## AlGaIn2Sb3P (P1)
GGA-PBEsol results
average volume per atom: 29 A^3/atom

## K3SeH (Pm-3m)
GGA-PBEsol results
average volume per atom: 26 A^3/atom

## FeS (P4/nmm), +1% uniaxial strain parallel to [100]
r2SCAN+D3(BJ) results
average volume per atom: 16 A^3/atom
experimental value: unstrained FeS (P4/nmm): volume = 16.98 Å³/atom (diffraction)

## WHfGe2Si2 (P4mm)
GGA-PBEsol results
average volume per atom: 15 A^3/atom

## Ga2CuIr2CoTi2 (P-4m2)
r²SCAN results
average volume per atom: 14 A^3/atom

## AgMgBaGe2 (I-4m2)
r2SCAN+D3(BJ) results
average volume per atom: 23 A^3/atom

## IrV2Ti (F-43m)
GGA-PBEsol results
average volume per atom: 14 A^3/atom

## HfAgPO5 (C2/c)
r²SCAN results
average volume per atom: 13 A^3/atom

## GaAl3As4 (P3m1)
GFN1-xTB (tight binding) results
average volume per atom: 22 A^3/atom

## CuIr4Ta3 (Pmmm)
PET-MAD-S 1.6 (machine-learned potential) results
average volume per atom: 15 A^3/atom

## CdSr2Sb2 (Cmc2_1)
GGA-PBEsol results
average volume per atom: 33 A^3/atom

## Cs3PS3 (R3m), +0.75% uniaxial strain parallel to [1-100]
GGA-PBEsol results
average volume per atom: 33 A^3/atom

## Cu2CaSiSe4 (I-42m)
SevenNet-0 (machine-learned potential) results
remark: doubtful: it relaxed to a cell whose proportions differ from the given one's by over 8%
average volume per atom: 23 A^3/atom

## TaGeAs (P3_212)
PET-OMat-S (machine-learned potential) results
average volume per atom: 17 A^3/atom

## Al3CuNiPt (P3m1), +1.2% uniaxial strain parallel to [1-100]
HSE results
average volume per atom: 13 A^3/atom

## Ba2BN2H (R-3m)
GGA-PBEsol results
average volume per atom: 22 A^3/atom

## Ti3Mo2 (R-3m), +1% biaxial strain in the (0001) plane
r²SCAN results
average volume per atom: 16 A^3/atom

## rutile-type IrO2, (110) in-plane biaxial strain of -3.6%
PET-OMAD-S (machine-learned potential) results
average volume per atom: 10 A^3/atom
experimental value: unstrained IrO2 (P42/mnm): volume = 10.68 Å³/atom (diffraction)

## Ag2SiS3 (Cc)
BEEF-vdW results
average volume per atom: 22 A^3/atom

## MgCa2BaO (P4/mmm)
GGA-PBEsol results
average volume per atom: 27 A^3/atom

## TaCaNO2 (P4mm)
WC results
average volume per atom: 13 A^3/atom

## Cu3SrBa2O6 (C2/m), (100) in-plane biaxial strain of +0.8%
HSE results
average volume per atom: 15 A^3/atom

## Au2Pd2SnSb (R3m)
GGA-PBEsol results
average volume per atom: 20 A^3/atom

## PbTe (P6_3/mmc), +0.8% uniaxial strain parallel to [11-20]
GGA-PBEsol results
average volume per atom: 34 A^3/atom
experimental value: unstrained PbTe (Fm-3m): volume = 33.73 Å³/atom (diffraction)

## PdRh (R-3m)
PET-OMat-S (machine-learned potential) results
average volume per atom: 15 A^3/atom

## Pd4Nb (I4/m), (001) in-plane biaxial strain of -0.5%
HSE results
average volume per atom: 15 A^3/atom

## Mg2BaN2 (P-3m1), at 3 GPa
r²SCAN results
average volume per atom: 15 A^3/atom

## BaAu2GaGe (I-4m2), -1.5% biaxial strain in the (110) plane
GGA-PBEsol results
average volume per atom: 22 A^3/atom

## Ruddlesden-Popper Ba2ZrO4 (I4/mmm), at 12 GPa
GGA-PBEsol results
average volume per atom: 15 A^3/atom
experimental value: Ba2ZrO4 (I4/mmm) at ambient pressure: volume = 17.16 Å³/atom (diffraction)

## SnKH (Ama2), (001) in-plane biaxial strain of -2%
LDA results
average volume per atom: 24 A^3/atom

## ordered Cd0.5Hg0.5S (R3m)
AM05+U results
average volume per atom: 25 A^3/atom

## PdAgO2 (P63/mmc)
r2SCAN+rVV10 results
average volume per atom: 13 A^3/atom